Calculated properties

| Crystal | Space group | System | Method | Remark | Volume [Å³ per atom] | experimental value |
|---|---|---|---|---|---|---|
| C5H5BrClN | Pca21, no. 29 | under 1 GPa | PET-OMat-S+D3(BJ) (machine-learned potential) | - | 11.7 | C5H5BrClN (Pca21) at ambient pressure: volume 12.89 Å³/atom (297 K, diffraction) |
| LuSe2 | Pma2 | - | DFT-r2SCAN | - | 22.2 | - |
| MgMnCoPt intermetallic | P-42m, no. 111 | +2% biaxial strain parallel to (100) | DFT-HSE06 | doubtful: the cells may be in different spin or electronic states, so their differences needn't come from the stated change | 15.4 | - |
| ZnIn2GeO6 | R3, no. 146 | - | DFT-PBEsol | - | 11.2 | - |
| CdScPS | R3m, no. 160 | - | DFT-PBEsol | - | 25.0 | - |
| monoclinic CBr4 | - | - | PET-OMAD-S+D3(BJ) (machine-learned potential) | - | 27.2 | volume 31.88 Å³/atom (diffraction) |
| Cu2ZnGeSTe3 | Amm2, no. 38 | - | PET-MAD-S 1.6 (machine-learned potential) | - | 25.0 | - |
| wurtz-stannite MgCu2SiSe4 | - | uniaxial [010] strain of +1% | DFT-r2SCAN | - | 22.0 | unstrained MgCu2SiSe4 (Pmn21): volume 21.98 Å³/atom (293 K, diffraction) |
| C5H4F2OS2 | C2/c, no. 15 | +1.5% biaxial strain parallel to (100) | r2SCAN+rVV10 | - | 12.8 | - |
| NbAlN (niobium aluminum nitride) | P4/nmm, no. 129 | - | BEEF-vdW | - | 12.4 | - |
| Mg2HgCdSe4 (magnesium mercury cadmium selenide) | P3m1, no. 156 | - | DFT-HSE06 | - | 27.8 | - |
| Tl2TeS4 | C2/m, no. 12 | - | PET-OMat-S+D3(BJ) (machine-learned potential) | - | 26.0 | - |
| HfSSe | P2, no. 3 | - | r2SCAN+D3(BJ) | - | 29.1 | - |
| defect chalcopyrite CdAl2S4 | - | - | DFT-PBEsol | - | 22.1 | volume 22.82 Å³/atom (diffraction) |
| HgPbSe (mercury lead selenide) | P3m1, no. 156 | - | DFT (LDA) | - | 26.1 | - |
| SrTaO3 (strontium tantalum oxide) | I4/mcm, no. 140 | - | SevenNet-l3i5 (machine-learned potential) | - | 13.4 | - |
| C3H9ClSi | P21/m, no. 11 | +3% biaxial strain parallel to (100) | HSE06+D3 | - | 11.7 | unstrained C3H9ClSi (P21/m): volume 11.72 Å³/atom (157 K, diffraction) |
| cubic perovskite LaNiO3 | - | - | DFT-r2SCAN | - | 11.0 | LaNiO3 (R-3c): volume 11.30 Å³/atom (diffraction) |
| CeCu2BiO2Se2 | P4mm, no. 99 | - | PBEsol+U | - | 16.8 | - |
| NbW2Se4Te2 | P3m1, no. 156 | - | rVV10 | - | 24.0 | - |
| ScGa2AlN4 | I-4 | - | SevenNet-l3i5 (machine-learned potential) | - | 12.2 | - |
| MnTe2 (manganese telluride) | Cmce, no. 64 | - | rev-vdW-DF2 | - | 25.6 | MnTe2 (Pa-3): volume 27.89 Å³/atom (diffraction) |
| Mn3Sn2 intermetallic | Pnma, no. 62 | - | DFT-PBEsol | - | 15.8 | - |
| WNb2Ge2Si4 | C2/m, no. 12 | uniaxial [001] strain of +1% | MACE-MPA-0 (machine-learned potential) | - | 14.9 | - |
| La2Pd2O7 (lanthanum palladium oxide) | Fd-3m, no. 227 | - | r2SCAN+rVV10 | - | 13.1 | - |
| Sn4S5Se2Te | P3m1, no. 156 | uniaxial [11-20] strain of -2.25% | rev-vdW-DF2 | - | 24.6 | - |
| MnCN2 | P63/mmc, no. 194 | - | rMS-RPBEl | not the ground state | 12.0 | - |
| Hf2Ga3 intermetallic | Cmcm, no. 63 | uniaxial [010] strain of +0.75% | DFT-PBEsol | - | 17.5 | unstrained Hf2Ga3 (Fdd2): volume 17.53 Å³/atom (diffraction) |
| ZnPd2Ag intermetallic | Fm-3m, no. 225 | - | rSCAN | - | 15.1 | - |
| BaFeCoO6 (barium iron cobalt oxide) | P312, no. 149 | under 1.5 GPa | DFT-PBEsol | - | 12.9 | - |
| Mg2ZnBN3 | P63/mmc, no. 194 | - | DFT-HSE06 | - | 12.1 | - |
| trigonal Se | P3121, no. 152 | uniaxial [11-20] strain of +1.5% | vdW-DF2 | - | 31.3 | unstrained Se (P3221): volume 27.10 Å³/atom (diffraction) |